Calculated properties

| Crystal | Symmetry | Case | Functional | Remark | Result | experiment |
|---|---|---|---|---|---|---|
| ordered ZnGa1.5Al0.5O4 | R-3m | (0001) in-plane biaxial strain of -3% | r2SCAN | - | mean biaxial stress (tension positive) -13.83 GPa | - |
| ordered BCl0.5Br2.5 | Pm | external pressure of 4 GPa | M06 | - | calculated direct band gap 5.502 eV | - |
| Zr2PtS3Se3 | P3m1 | - | PBEsol | doubtful: the gap is so narrow that the bands may be inverted | directionally averaged hole effective mass (harmonic mean) 0.901 m0 | - |
| Ba2PtAgN | P4/mmm | - | SOGGA | without LO-TO splitting | highest phonon wavenumber at q = 0 (without LO–TO splitting) 843 1/cm | - |
| RuBr3 | C2/m | - | rVV10 | - | lowest zone-center optical phonon frequency (negative if imaginary) 43.12 1/cm | - |
| GaAlO2 | R-3m | +2.4% uniaxial strain along [1-100] | r2SCAN | - | calculated band-gap energy 0.00 eV | - |
| SnSi2 | I-4m2 | with the lattice vectors of GeSi2 | HSE06 | - | calculated band-gap energy 0.44 eV | - |
| GaAlN2 | P4/nmm | at 10 GPa | r2SCAN | - | (V − V0)/V0 -3.507 % | - |
| Sr2LaNbO6 | Fm-3m | - | PBEsol | without LO-TO splitting | highest phonon wavenumber at q = 0 (without LO–TO splitting) 835 1/cm | - |
| CuNb2Sb3 | P-4m2 | +1.5% strain along the [001] axis, no transverse cell relaxation | PBEsol | - | density of states N(E) averaged over approximately EF ± 0.2 eV 0.615 states/eV per atom; strain energy 3.240 meV atom⁻¹; uniaxial stress σ (positive in tension) 3.457 GPa | - |
| VWAuPt | Pmmm | with the lattice vectors of VWRhPt | HSE12s | without LO-TO splitting | highest phonon wavenumber at q = 0 (without LO–TO splitting) 269 1/cm | - |
| BaCu2Se2 | P-3m1 | on the lattice of SrCu2Se2 | GW (G0W0@HSE06) | - | calculated band-gap energy 1.77 eV | unstrained BaCu2Se2 (Pnma): band gap = 1.63 eV (diffuse reflectance) |
| CaAu2Si2 | Fmmm | - | TM | - | density of states N(E) averaged over approximately EF ± 0.4 eV 0.288 states/eV per atom | - |
| TiHfAu | P-3m1 | with the lattice vectors of TiNbAu | PBEsol+DMFT | - | maximum PM-phase persistent d-shell moment 0.178 μ_B; max. d-shell μ_inst 1.658 μ_B; effective mass enhancement 1.074 | - |
| MnZn3Te4 | P-42m | -0.8% biaxial strain in the (110) plane | revM11 | - | net magnetization 0.00 μB/atom | - |
| Ca2SrWO6 | C2/m | - | SCAN+rVV10 | - | atomic volume 14.0 A^3/atom | - |
| SiC | P-4m2 | - | optPBE-vdW | - | calculated band-gap energy 0.00 eV | SiC (α (hexagonal), P63mc): band gap = 3.0 eV |
| CuPdAg4 | Pmmm | - | HSE06 | - | shear modulus (VRH average) 32.21 GPa; Young's modulus (Voigt–Reuss–Hill average) 87.61 GPa; Voigt-Reuss-Hill Poisson ratio ν_VRH 0.360; vL (polycrystal) 3.798 km s⁻¹; shear sound speed (polycrystalline) 1.776 km s⁻¹; θD^el 234.8 K | - |
| NiAuSn | I4/mmm | +1.5% strain along the [100] axis, no transverse cell relaxation | SevenNet-0 (machine-learned potential) | without LO-TO splitting | highest phonon wavenumber at q = 0 (without LO–TO splitting) 175 1/cm | - |
| In3NbTe2 | I4/mmm | - | MACE-MPA-0 (machine-learned potential) | doubtful: it relaxed to a cell whose proportions differ from the given one's by over 8% | shear modulus (VRH average) 14.80 GPa; Young's modulus (Voigt–Reuss–Hill average) 39.41 GPa; c11 82.75 GPa; c12 68.10 GPa; c13 17.62 GPa; c33 37.72 GPa | - |
| stannite silver zinc tin sulfide | - | (110) in-plane biaxial strain of -1% | r2SCAN | - | atomic volume 22.7 A^3/atom | - |
| InAl2NP2 | I-4m2 | shear strain of +2.25% between the [100] and [001] directions | PET-OMAD-S (machine-learned potential) | - | average lattice thermal conductivity at 300 K 12.35 W m-1 K-1; lattice thermal conductivity perpendicular to the c axis at 300 K 15.59 W m-1 K-1; isotropic average of the lattice thermal conductivity tensor at 300 K in the absence of isotopic disorder 12.37 W m-1 K-1 | - |
| AgAuSn8 | C222 | - | HSE06 | - | calculated band-gap energy 0.00 eV | - |
| Ti3W5 | Cmmm | - | SCAN | - | density of states N(E) averaged over approximately EF ± 0.2 eV 1.200 states/eV per atom | - |
| Lu3GaInN5 | Imm2 | - | HSE06 | - | calculated band-gap energy 1.78 eV | - |
| Ga4Al2BAs7 | R3m | with the lattice vectors of Ga4Al2BP7 | HSE06 | - | calculated direct band gap 0.961 eV | - |
| BaTe (barium telluride) | P63/mmc | - | r2SCAN | - | atomic volume 43.8 A^3/atom | BaTe (Fm-3m): volume = 42.62 Å³/atom (diffraction) |
| ZrTi2W | P4/mmm | - | EAM (force field) | without LO-TO splitting | highest phonon wavenumber at q = 0 (without LO–TO splitting) 252 1/cm | - |
| Co5Pd | P-3m1 | - | MEAM (force field) | without LO-TO splitting | highest phonon wavenumber at q = 0 (without LO–TO splitting) 314 1/cm | - |
| Sr2Ir2AlSi | P4mm | - | mBEEF | - | calculated band-gap energy 0.00 eV | - |
| BaSr5SSe3Te2 | Cm | -2.4% uniaxial strain along [100] | vdW-DF-cx | - | calculated band-gap energy 1.77 eV | - |
| Hf2GaN | R3m | external pressure of 5 GPa | HSE06 | - | density of states N(E) averaged over approximately EF ± 0.2 eV 0.287 states/eV per atom; average Fermi velocity 6.054 10⁵ m/s | - |